Computed values

zinc blende SiGe(1 1 0) slab [F-43m, No. 216], 11.9 Å film, hydrogen-capped
functional: WC
calculated electronic band gap: 0.94 eV
experiment: Si0.5Ge0.5 (alloy, amorphous): optical gap = 1.45 eV (film, hydrogenated a-Si,Ge:H, about 50 at.% Ge, glow discharge, Tauc plot)

Pt3Te2Se2S2 [P1]
functional: PBE
calculated electronic band gap: 0.00 eV

tiemannite (HgSe), (1 1 0) surface, 8.9 Å film
functional: RPBE
calculated electronic band gap: 0.71 eV
experiment: bulk HgSe (F-43m): band gap = 0.0 eV (zero-gap material)

cassiterite (SnO2), (1 0 0) surface, 12.1 Å film
functional: PBE
calculated electronic band gap: 1.30 eV
experiment: bulk SnO2 (rutile, P42/mnm): band gap = 3.7 eV (0 K)

Zr2Ag [I4/mmm], (001) surface, 17.9 Å film
functional: optB88-vdW
calculated electronic band gap: 0.00 eV

monoclinic Cd2 Se3 Te1 Zn2 [Cm, No. 8]
functional: PBE0@PBE
calculated electronic band gap: 1.87 eV

zinc-blende GeC [F-43m]
functional: PBE0@PBE
calculated electronic band gap: 3.01 eV

hexagonal Co3 Si2(11-20) slab [P-6m2, No. 187], 5.6 Å film
functional: LDA
calculated electronic band gap: 0.00 eV

monoclinic Al3 As4 In1(0 1 0) slab [Cm, No. 8], 10.2 Å film
functional: HSE06@PBE
calculated electronic band gap: 2.01 eV

cubic Al4 As3 P1 [P-43m, No. 215]
functional: HSE06@PBE
calculated electronic band gap: 2.04 eV

corundum-type In2O3 [R-3c], (0001) surface, 9.7 Å film
functional: AM05
calculated electronic band gap: 1.52 eV
experiment: bulk In2O3 (corundum type, R-3c): band gap = 3.0 eV (approximate)

orthorhombic Ca1 Mg1 Si1(0 0 1) slab [Pnma, No. 62], 4.1 Å film
functional: PBEsol
calculated electronic band gap: 0.46 eV
experiment: bulk Ca1 Mg1 Si1 (Pnma): band gap = 0.26 eV (photoemission)

monoclinic Hf1 Pt2 Se8 Zr1 [C2/m, No. 12]
functional: HSEsol
calculated electronic band gap: 0.39 eV

W2SeTe3 [C2/m], sheet, 1 layer
functional: HSE06@PBE
calculated electronic band gap: 1.73 eV

Al1 As3 Ga1 In1, slab cut parallel to the (11-20) plane, about 8 Å thick (on the ordered crystal's own axes)
functional: HSE06@PBE
calculated electronic band gap: 1.69 eV

chalcopyrite CuInTe2(1 1 0) slab, 8.7 Å film
functional: HSE06
calculated electronic band gap: 1.55 eV
experiment: bulk CuInTe2 (chalcopyrite, I-42d): band gap = 0.95 eV (298 K)

TiCo2Be [Fm-3m]
functional: PBE
calculated electronic band gap: 0.00 eV

r-BN [R3m]
functional: HSE06@PBE
calculated electronic band gap: 5.36 eV
experiment: optical gap = 5.95 eV (3-layer polytype, 8 K, micro-photoluminescence)

2H-ZnS(11-20) slab, 5.7 Å film
functional: PBE+D4
calculated electronic band gap: 2.86 eV
experiment: bulk ZnS (2H, P63mc): band gap = 3.91 eV (2 K, gap at Gamma)

trigonal B2 C1 Te1 [P3m1, No. 156]
functional: r2SCAN
calculated electronic band gap: 0.00 eV

Mo1 S2, two-dimensional (2D) nanosheet
functional: HSE06
calculated electronic band gap: 2.31 eV

wurtzite InP(11-20) slab, 14.7 Å film
functional: GLLB-SC
calculated electronic band gap: 2.03 eV
experiment: InP (P63mc): band gap = 1.42 eV (nanostructure, 300 K, photoluminescence)

rhombohedral Mg1 O3 Si1 [R3c, No. 161]
functional: PBE0
calculated electronic band gap: 8.14 eV
experiment: Mg1 O3 Si1 (enstatite, Pbca): band gap = 8.8 eV (300 K, normal-incidence specular reflectance)

cubic Ti(0 0 1) slab [Fm-3m, No. 225], 12.3 Å film
functional: r2SCAN
calculated electronic band gap: 0.00 eV
experiment: bulk Ti (P63/mmc): band gap = 0 eV (a metal, no gap)

monoclinic Ga2 In1 N4 Sc1 [Pm, No. 6]
functional: PBEsol
calculated electronic band gap: 1.55 eV

tetragonal Hf1 O4 W1(1 0 1) slab [P4/mmm, No. 123], 11.5 Å film
functional: LDA
calculated electronic band gap: 0.00 eV

monoclinic Al8 C3 Ge3 [Cm, No. 8]
functional: PBE
calculated electronic band gap: 0.00 eV

B2 Zr1, slab cut parallel to the (11-20) plane, about 9 Å thick, with Hf for the outermost Zr
functional: PBE
calculated electronic band gap: 0.00 eV

h-MgO(11-20) slab, 7.0 Å film
functional: HSE06@PBE
calculated electronic band gap: 4.53 eV
experiment: bulk MgO (NaCl type, Fm-3m): band gap = 8.0 eV

Si2CGe [Pmc21]
functional: r2SCAN
calculated electronic band gap: 0.00 eV

alpha-quartz SiO2
functional: mBJ
calculated electronic band gap: 8.40 eV
experiment: band gap = 9.0 eV (quartz, approximate)

tetragonal La2 Sb1 [I4/mmm, No. 139]
functional: r2SCAN
calculated electronic band gap: 0.00 eV
experiment: band gap = 0 eV (a metal, no gap)